{"formula": "CuAlS2", "sg": "P63/mmc", "case": "+1.2% uniaxial strain along [11-20]", "xc": "GAM", "remark": "without LO-TO splitting", "highest-frequency Γ mode without LO–TO splitting [cm⁻¹]": 460, "observed": "unstrained CuAlS2 (I-42d): highest zone-centre phonon 446 cm⁻¹ (single crystal, 300 K, Raman scattering)"}
{"formula": "BaMgAl3", "sg": "I-4m2", "case": "-1% uniaxial strain along [100]", "xc": "r2SCAN", "remark": "without LO-TO splitting", "highest-frequency Γ mode without LO–TO splitting [cm⁻¹]": 310}
{"formula": "monoclinic Ag2CO3", "xc": "r2SCAN", "remark": "without LO-TO splitting", "highest-frequency Γ mode without LO–TO splitting [cm⁻¹]": 1515}
{"formula": "tetragonal zircon BiVO4", "case": "+2.25% biaxial strain in the (001) plane", "xc": "HISS", "remark": "without LO-TO splitting", "highest-frequency Γ mode without LO–TO splitting [cm⁻¹]": 920, "observed": "unstrained BiVO4 (I41/amd): highest zone-centre phonon 858 cm⁻¹ (Raman)"}
{"formula": "Cd2Hg2Se3Te", "sg": "#160", "xc": "r2SCAN", "remark": "without LO-TO splitting", "highest-frequency Γ mode without LO–TO splitting [cm⁻¹]": 189}
{"formula": "TiRh4Zn2Ga", "sg": "#123", "xc": "PET-OMat-S (machine-learned potential)", "remark": "without LO-TO splitting", "highest-frequency Γ mode without LO–TO splitting [cm⁻¹]": 271}
{"formula": "SnGeSe4", "sg": "C2/m", "case": "-1.5% biaxial strain in the (100) plane", "xc": "r2SCAN+D3(BJ)", "remark": "without LO-TO splitting", "highest-frequency Γ mode without LO–TO splitting [cm⁻¹]": 281}
{"formula": "Hf3ZrS8", "sg": "#12", "xc": "r2SCAN", "remark": "without LO-TO splitting", "highest-frequency Γ mode without LO–TO splitting [cm⁻¹]": 412}